Calculated properties

Crystal & Symmetry & System & Functional & Remark & Result & lab value \\
\hline
B$_{2}$PAs & P-4m2 & -3.6% uniaxial strain along [100] & HSE06 & - & computed band gap 1.35 eV & - \\
FeSi & Pm-3m & -1% biaxial strain in the (111) plane & rev-vdW-DF2 & - & density of states within about 0.2 eV of the Fermi level 0.356 states/eV per atom; energy relative to the unstrained cell 2.058 meV/atom; mean in-plane stress, positive in tension -3.364 GPa & - \\
BiIn$_{2}$SbTe$_{6}$ & Cm & - & rev-vdW-DF2 & doubtful: it includes the strain energy of another functional's geometry & formation energy -0.20 eV/atom & - \\
Cd2SeS & Cmmm & - & HSE06 & doubtful: it includes the strain energy of another functional's geometry & energy of mixing from CdS and CdSe in the P42/mnm structure 3.112 meV/atom & - \\
cesium hydrosulfide & P2$_{1}$/m & - & PBEsol & without LO-TO splitting & highest zone-center phonon frequency 2571 cm-1 & - \\
Ag3PO4 & P-3m1 & +0.5% uniaxial strain along [11-20] & PBEsol & - & volume 13.5 Å³/atom & unstrained Ag3PO4 (P-43n): volume 13.68 Å³/atom (diffraction) \\
BaSr2Cd2O5 & C2/m & - & HISS+SOC & without LO-TO splitting & highest zone-center phonon frequency 456 cm-1 & - \\
2H-copper aluminum oxide & P6$_{3}$/mmc & +1.6% biaxial strain in the (10-10) plane, other dimensions held & HSE06 & without LO-TO splitting & highest zone-center phonon frequency 842 cm-1 & unstrained CuAlO2 (rhombohedral delafossite, R-3m): highest zone-centre phonon 767.2 cm⁻¹ (Raman spectroscopy) \\